{"formula": "CuPt-ordered Ga₂PAs", "sg": "R3m", "case": "(112̄0) face, d_slab = 5.9 Å", "xc": "DFT-PBEsol", "electron affinity [eV]": 5.0}
{"formula": "ecandrewsite (TiZnO₃)", "case": "(0001) face, d_slab = 13.8 Å", "xc": "DFT-r2SCAN", "electron affinity [eV]": 3.2}
{"formula": "trigonal AlGaBAs₃", "sg": "P3m1", "case": "(112̄0) face, d_slab = 7.7 Å", "xc": "revPBE", "electron affinity [eV]": 4.2}
{"formula": "Ti3SeS2", "sg": "Cm", "case": "(010) surface, 6.5 Å film", "xc": "RPBE", "electron affinity [eV]": 3.4}
{"formula": "wurtzite CdTe", "sg": "P6₃mc", "case": "(101̄0) face, d_slab = 15.8 Å", "xc": "MS2", "electron affinity [eV]": 4.0, "experimental value": "CdTe (cubic, F-43m): electron affinity = 4.28 eV"}
{"formula": "monoclinic Sb₂SeTe₂", "sg": "Pm", "case": "sheet, layer count 1", "xc": "DFT (LDA)", "remark": "doubtful", "electron affinity [eV]": 4.7}
{"formula": "rhombohedral HgCdSTe", "sg": "R3m", "case": "(112̄0) face, d_slab = 6.7 Å", "xc": "HSE06+D3(BJ)-ATM", "electron affinity [eV]": 4.2}
{"formula": "chalcopyrite GaCuSe₂", "sg": "I4̄2d", "case": "(110) face, d_slab = 5.9 Å", "xc": "DFT-r2SCAN", "electron affinity [eV]": 4.6, "experimental value": "GaCuSe2 (I-42d): electron affinity = 4 eV"}
{"formula": "monoclinic Sn₂GeSe₆", "sg": "C2/m", "case": "sheet, layer count 1", "xc": "PBE+D3(BJ)", "electron affinity [eV]": 5.4}
{"formula": "monoclinic GeBiSbTe₄", "sg": "Cm", "case": "sheet, 2L", "xc": "DFT-r2SCAN", "remark": "doubtful", "electron affinity [eV]": 5.3}
{"formula": "orthorhombic GeS", "sg": "Pnma", "case": "sheet, 2 layers", "xc": "DFT (LDA)", "electron affinity [eV]": 3.6, "experimental value": "GeS (Pnma): electron affinity = 4.11 eV (photoemission ionisation energy minus band gap)"}
{"formula": "monoclinic SnSSe", "sg": "P2₁/m", "case": "sheet, 3L", "xc": "r2SCAN+D3(BJ)", "electron affinity [eV]": 5.3}
{"formula": "monoclinic LaBa₂SbO₆", "sg": "C2/m", "case": "(010) face, d_slab = 6.1 Å", "xc": "rev-vdW-DF2", "electron affinity [eV]": 3.1}
{"formula": "Li2TaNbO6", "sg": "R-3", "case": "(11-20) surface, 5.2 Å film", "xc": "DFT-PBE", "electron affinity [eV]": 3.7}
{"formula": "BaPI", "sg": "Cc", "case": "(010) surface, 7.6 Å film", "xc": "DFT-r2SCAN", "remark": "doubtful: the cells may differ in a second way, such as a distortion that only some of them made, so their differences needn't come from the stated change", "electron affinity [eV]": 3.9}
{"formula": "MgCdTe2", "sg": "R3m", "case": "(11-20) surface, 6.9 Å film", "xc": "DFT-PBEsol", "electron affinity [eV]": 3.6}
{"formula": "trigonal AlGa₃As₄", "sg": "P3m1", "case": "(112̄0) face, d_slab = 8.1 Å", "xc": "PBE0@PBE", "electron affinity [eV]": 3.3}
{"formula": "rhombohedral GeSb₂Te₄", "sg": "R3m", "case": "sheet, layer count 1", "xc": "DFT (LDA)", "remark": "doubtful", "electron affinity [eV]": 4.4}
{"formula": "zinc-blende HfC", "sg": "F-43m", "case": "(110) surface, 10.7 Å film", "xc": "DFT (LDA)", "electron affinity [eV]": 3.4}
{"formula": "Zr₂N₂ClBr", "case": "sheet", "xc": "DFT-PBE", "remark": "doubtful", "electron affinity [eV]": 4.9}
{"formula": "GeSb₂Se₂Te₂", "case": "sheet", "xc": "DFT-PBE", "remark": "doubtful", "electron affinity [eV]": 4.6}
{"formula": "Bi2SbAsSeTe5", "sg": "Pm", "case": "sheet, 2 layers", "xc": "DFT (LDA)", "remark": "doubtful", "electron affinity [eV]": 4.8}
{"formula": "trigonal Ga₂NAs", "sg": "P3m1", "case": "(112̄0) face, d_slab = 5.4 Å", "xc": "DFT-PBEsol", "electron affinity [eV]": 4.5}
{"formula": "In3PAs2", "sg": "C2221", "case": "(110) surface, 5.7 Å film", "xc": "TPSS", "electron affinity [eV]": 3.4}
{"formula": "chalcopyrite InCuSe₂", "case": "(110) face, d_slab = 8.2 Å", "xc": "PBEsol+D3(BJ)", "electron affinity [eV]": 4.4, "experimental value": "InCuSe2 (I-42d): electron affinity = 4.58 eV"}
{"formula": "rhombohedral BiNaS₂", "sg": "R3̄m", "case": "(112̄0) face, d_slab = 16.3 Å", "xc": "revPBE+D3(BJ)", "electron affinity [eV]": 3.0}
{"formula": "anatase-type ZrO₂", "sg": "I4₁/amd", "case": "(001) face, d_slab = 13.3 Å", "xc": "DFT-PBEsol", "electron affinity [eV]": 2.9, "experimental value": "ZrO2 (phase not stated): electron affinity = 2.5 eV"}
{"formula": "Sb4SeSTe4", "sg": "Pm", "case": "sheet, 2 layers", "xc": "r2SCAN+rVV10", "remark": "doubtful", "electron affinity [eV]": 4.3}
{"formula": "Zn2SSe", "sg": "Cm", "case": "(010) surface, 3.9 Å film", "xc": "DFT-PBE", "electron affinity [eV]": 2.6}
{"formula": "hexagonal ZnS", "case": "(112̄0) face, d_slab = 5.8 Å", "xc": "HSE06@PBE", "electron affinity [eV]": 3.2, "experimental value": "ZnS (phase not stated): electron affinity = 3.82 eV (300 K)"}
{"formula": "wurtzite GaP", "sg": "P63mc", "case": "(11-20) surface, 3.8 Å film", "xc": "HSE06@PBE", "electron affinity [eV]": 3.6, "experimental value": "GaP (F-43m): electron affinity = 3.7 eV"}
{"formula": "monoclinic As₄P₃Br₃", "sg": "Cm", "case": "sheet, 2L", "xc": "PBEsol+D3", "remark": "doubtful", "electron affinity [eV]": 4.4}